Calculated properties

monoclinic CsInSe3 (space group Cc) by DFT-r2SCAN → average volume per atom 37 Å^3/atom
orthorhombic Co4Ge4NbTi2 (space group Immm), ε_biax = +0.75% in the (010) plane by PET-OMAD-S (machine-learned potential) → average volume per atom 13 Å^3/atom
Mg3Cd2HgSe6 (space group P3m1), at 4 GPa by MACE-MPA-0 (machine-learned potential) → average volume per atom 27 Å^3/atom
wadsleyite (Mg2SiO4) (space group Imma) by DFT-r2SCAN → average volume per atom 10 Å^3/atom; vs experimental value: volume = 9.63 Å³/atom (diffraction)
tetragonal Ge2Mo5Ru (space group P-4m2) by DFT-PBEsol → average volume per atom 15 Å^3/atom
In5Ga2AsSb6 (space group R3m) by PET-OMat-S (machine-learned potential) → average volume per atom 34 Å^3/atom
Sn2Ge2SeSTe2 (space group Pm), at 3 GPa by DFT-HSE06 → average volume per atom 25 Å^3/atom
tetragonal ordered CaSrSi0.5Ge0.5 (space group P-4m2), at p = 3 GPa by DFT-PBEsol → average volume per atom 30 Å^3/atom
tetragonal Nb5Ni2 (space group I4/mmm), at p = 4 GPa by r2SCAN+rVV10 → average volume per atom 15 Å^3/atom
rhombohedral ordered Al0.75Ga0.25GeSe (space group R-3m) by DFT (LDA) → average volume per atom 23 Å^3/atom
cubic AlMn4Ti (space group F-43m), ε_biax = -1.5% in the (111) plane by CHGNet 0.3.0 (machine-learned potential) → average volume per atom 12 Å^3/atom
monoclinic C5H5Cl3Hf (space group P21/m), at p = 1.5 GPa by rVV10 → average volume per atom 13 Å^3/atom